Computed values

We ran DFT (PBEsol) on the (11-20) surface plane of Gd2O2Se in No. 164 (5.8 Å film) and found that its mean distance to the nearest neighbour is 2.352 Å, its distance between the film's outermost nuclei is 4.258 Å and its shortest distance between two atoms is 2.172 Å.
We ran DFT (PBE) on the (11-20) surface of alpha-Ti in P63/mmc (10.3 Å film) and found that its surface energy is 1.89 J/m². Experiment gives Ti (P63/mmc) a mean surface energy of 1.7 J/m².
When Mg2ZnCd3O6 in No. 8 is calculated with DFT (PBE), the mean electron mass is 0.17 electron masses.
We ran DFT (r2SCAN) on Pt2HgSe3 in No. 164 and found that its density of states within about 0.4 eV of the Fermi level is 0.165 states/eV per atom.
We ran WC on Cl at the O position (3-fold site) in SrSnO3 in No. 74 (1 in 24) (remark: doubtful: it includes the strain energy of another functional's geometry) and found that its substitution energy is 2.72 eV.
When the (001) surface plane of PtPb4 in No. 68 (6.7 Å film) is calculated with DFT (PBE) (remark: doubtful: it includes the strain energy of another functional's geometry), the surface energy is 0.48 J/m².
We ran DFT (PBE) on In2GaAlSb4 in No. 156 and found that its lattice constant a is 4.531 Å and its lattice constant c is 14.96 Å.
When a sheet of β-HfNBr in R-3m (3 layers) is calculated with DFT-LDA, the ionization potential is 6.34 eV.
When the (001) surface plane of Ni2GeSi in No. 4 (9.4 Å film) is calculated with DFT (PBE), the surface energy is 0.70 J/m².
When La6YLuO12 in No. 148 is calculated with MACE-MPA-0 (machine-learned potential), the shear modulus (Hill average) is 43.82 GPa, the Young's modulus (Hill average) is 116.0 GPa, the elastic constant C11 is 184.0 GPa, the elastic constant C12 is 75.07 GPa, the elastic constant C13 is 87.12 GPa and the elastic constant C33 is 132.7 GPa.
When ε-Mn is calculated with DFT (PBE), the volume is 10.7 Å³ per atom. Experimentally, Mn (I-43m) has a volume of 12.20 Å³/atom (diffraction).
When LiZn in P4/mmm is calculated with revPBE, the density of states within about 0.4 eV of the Fermi level is 0.305 states/eV per atom.